Computed values

We ran rigid-ion Morse (force field) on GeSi2O6 in C2 (+0.75% uniaxial strain along [001]) and found that its strain energy is 0.183 meV/atom and its longitudinal stress in uniaxial tension (+) or compression (−) is 0.576 GPa.
When hexagonal GeO<sub>3</sub>Zr<sub>2</sub> in P-6m2, hexagonal is calculated with MACE-MPA-0 (machine-learned potential) (remark: doubtful: it relaxed to a cell whose proportions differ from the given one's by over 8%), the mean atomic volume is 16 Å^3/atom.
We ran r²SCAN on cubic NiSiTa in F-43m, cubic and found that its formation energy from the elements is -0.4 eV/atom.
We ran r²SCAN on monoclinic AsGa<sub>2</sub>In<sub>2</sub>Sb<sub>3</sub> in Cm, monoclinic and found that its mean atomic volume is 30 Å^3/atom.
We ran PBE+U on monoclinic Cr<sub>2</sub>Cs<sub>3</sub>O<sub>5</sub>Rb in Cm, monoclinic and found that its net spin moment is 0.5 μB/atom.
When orthorhombic NbO<sub>10</sub>Ta<sub>3</sub> in Pmm2, orthorhombic is calculated with HSE06@PBE, the computed minimum direct band gap is 4.294 eV.
We ran PBE on tetragonal SSeZn<sub>2</sub> in P-4m2, tetragonal and found that its mean atomic volume is 22 Å^3/atom.
We ran PET-MAD-S 1.6 (machine-learned potential) on In3AlN3As in P3m1 and found that its formation energy from the elements is -0.3 eV/atom.
We ran r²SCAN on MoNb5CN5 in P3m1 (at 8 GPa) and found that its density of electronic states g(E) within roughly 0.4 eV on either side of the Fermi level is 0.463 states/eV per atom.
When monoclinic MnNiO<sub>2</sub> in C2/m, monoclinic is calculated with PBEsol, the average nearest-neighbor distance at the 6-coordinate Mn site is 2.118 Å.
When rhombohedral BiLi<sub>2</sub>O<sub>6</sub>Sb in R3, rhombohedral is calculated with RPBE (remark: doubtful), the directional harmonic mean hole mass ⟨1/m<sub>h</sub>*⟩⁻¹ is 4.259 mₑ.
We ran r²SCAN on hexagonal Ca<sub>5</sub>O<sub>6</sub>Zn in P-6m2, hexagonal (under biaxial strain of +3% in the (0001) plane) and found that its directional harmonic mean hole mass ⟨1/m<sub>h</sub>*⟩⁻¹ is 3.136 mₑ, its strain energy is 14.22 meV/atom and its mean in-plane stress σ<sub>∥</sub> (positive = tensile) is 4.709 GPa.
We ran SevenNet-l3i5 (machine-learned potential) on orthorhombic BGa<sub>2</sub>Ni<sub>3</sub>Ti<sub>3</sub> in Amm2, orthorhombic (+2% biaxial strain in (001), no Poisson relaxation) (remark: doubtful: it relaxed to a cell whose proportions differ from the given one's by over 8%) and found that its strain energy is 9.451 meV/atom and its mean in-plane stress σ<sub>∥</sub> (positive = tensile) is 5.551 GPa.
When CsCl-type RuSi in Pm-3m (-1% biaxial strain in the (001) plane) is calculated with PET-OMat-S (machine-learned potential), the strain energy is 4.475 meV/atom and the mean in-plane stress σ<sub>∥</sub> (positive = tensile) is -5.713 GPa.
When Ba2LaNbO6 in Amm2 (at 7.5 GPa) is calculated with PBEsol, the mean atomic volume is 16 Å^3/atom. In experiments on Ba2LaNbO6 (C2/m) at ambient pressure, the volume is 15.61 Å³/atom (300 K, diffraction).
We ran HSE06@PBE on trigonal MoS<sub>7</sub>SeW<sub>3</sub> in P3m1, trigonal (+2% biaxial strain in (0001), no Poisson relaxation) and found that its computed minimum direct band gap is 1.333 eV.
We ran PET-MAD-S 1.6 (machine-learned potential) on SbGa2P2As in Imm2 (remark: without LO-TO splitting) and found that its highest-frequency Γ mode without LO–TO splitting is 335 1/cm.
We ran HSE06@PBE on monoclinic Al<sub>2</sub>GaP<sub>3</sub> in Cc, monoclinic (under biaxial strain of +2.4% in the (010) plane) and found that its computed band gap E<sub>g</sub> is 2.2 eV.
We ran PBE on tetragonal Cu<sub>2</sub>MnS<sub>4</sub>Sn in I-42m, tetragonal (constrained to the Cu<sub>2</sub>MnSnSe<sub>4</sub> lattice) (remark: doubtful) and found that its density of electronic states g(E) within roughly 0.2 eV on either side of the Fermi level is 0.185 states/eV per atom and its electron spin polarization in an energy window around E<sub>F</sub> is 19.70 %.
We ran PBEsol on orthorhombic NiRu<sub>2</sub> in Immm, orthorhombic and found that its mean atomic volume is 12 Å^3/atom.
We ran PBEsol on hcp Y in P63/mmc (remark: without LO-TO splitting) and found that its highest-frequency Γ mode without LO–TO splitting is 154 1/cm.
When tetragonal Cr<sub>2</sub>MoN<sub>2</sub>W in P4mm, tetragonal is calculated with LDA, the density of electronic states g(E) within roughly 0.2 eV on either side of the Fermi level is 0.547 states/eV per atom.
We ran PBE on tetragonal O<sub>6</sub>Pb<sub>2</sub>SnZr in P4mm, tetragonal (+1% biaxial strain in (110), no Poisson relaxation) and found that its computed minimum direct band gap is 2.524 eV.
When monoclinic GeSi in Cc, monoclinic is calculated with PET-OMAD-S (machine-learned potential), the mean atomic volume is 21 Å^3/atom.
We ran PET-OMAD-S (machine-learned potential) on hexagonal HfN<sub>2</sub>Ta in P-6m2, hexagonal (uniaxial [0001] strain of +1.5%) (remark: without LO-TO splitting) and found that its highest-frequency Γ mode without LO–TO splitting is 633 1/cm.
We ran SevenNet-l3i5 (machine-learned potential) on EuNi2As2 in I4/mmm (+1.6% biaxial strain in the (001) plane) and found that its mean atomic volume is 17 Å^3/atom.
We ran r²SCAN on cubic La<sub>3</sub>Sn in Pm-3m, cubic and found that its formation energy from the elements is -0.6 eV/atom.
When triclinic C<sub>4</sub>CaZr in P-1, triclinic (under biaxial strain of +1.2% in the (001) plane) is calculated with PBEsol, the maximum first-shell Zr–neighbour separation r<sub>max</sub> is 2.555 Å and the strain perpendicular to the (001) plane is -1.371 %.
When betaII-FeLi<sub>2</sub>O<sub>4</sub>Si is calculated with PBE+U, the largest local magnetic moment (spin contribution) is 3.720 μB.
We ran PBE+U on Cd3FeCoO6 in R-3c and found that its lattice constant a is 9.703 Å and its lattice constant c is 10.28 Å.
When tetragonal Cd<sub>2</sub>InO<sub>2</sub>Sb in I4/mmm, tetragonal (5 GPa) is calculated with WC, the mean atomic volume is 18 Å^3/atom.
We ran PBEsol on hexagonal Co<sub>6</sub>Ge<sub>6</sub>Ti in P6/mmm, hexagonal (under biaxial strain of -1.5% in the (0001) plane) and found that its mean atomic volume is 12 Å^3/atom.